Calculated properties

compound & symmetry & system & theory & remark & result & measured \\
\hline
Li$_3$RhO$_4$ & Cmmm & -2% biaxial strain parallel to (010) & r²SCAN+D3(BJ) & - & cell volume per atom 8.4 Å^3/atom & - \\
NiPt$_3$Al & Cm & - & r²SCAN+rVV10 & - & DOS within ~0.4 eV of E$_F$ 0.941 states/eV per atom; ΔE$_{mix}$ vs. I4/m Ni$_4$Al and I4/m Pt$_4$Al -56.58 meV per atom & - \\
Cu$_2$MgSiSe$_2$Te$_2$ & C2 & - & r²SCAN & - & hole effective mass m$_h$* harmonically averaged over directions 0.372 m_0 & - \\
Sc$_3$GaAlN$_5$ & R3m & uniaxial strain ε = +1.5% along [0001] & PBEsol & - & calculated E$_g$ (direct) 2.548 eV & - \\
low-cristobalite gallium orthophosphate & - & - & r²SCAN+rVV10 & - & cell volume per atom 13.2 Å^3/atom & volume = 13.89 Å³/atom (diffraction) \\
Heusler MnCo$_2$Ge & - & under uniaxial strain of +1.6% in the [111] direction, other dimensions fixed & r²SCAN & without LO-TO splitting & top zone-centre optical mode 279 cm^-1 & - \\
NaAg2ScCl6 & R-3 & -2% uniaxial strain along [1-100] & PBEsol & without LO-TO splitting & top zone-centre optical mode 283 cm^-1 & - \\
Rh$_2$ZnMg & P4/mmm & - & HSE06 & - & second-order elastic constant C$_{13}$ 113.3 GPa; second-order elastic constant C$_{33}$ 223.8 GPa; second-order elastic constant C$_{44}$ 92.69 GPa; isotropic Poisson ratio (VRH) 0.285; longitudinal sound velocity v$_l$ (polycrystalline) 5.369 km s⁻¹; transverse acoustic velocity v$_T$ in polycrystalline form 2.942 km s⁻¹ & - \\